K2GeSi6O15 (Cc): theory against experiment

### Volume
| source | value | notes |
|---|---|---|
| expt. | 13.29 Å³/atom | diffraction |
| r2SCAN | 13.3 Å³/atom | calculated |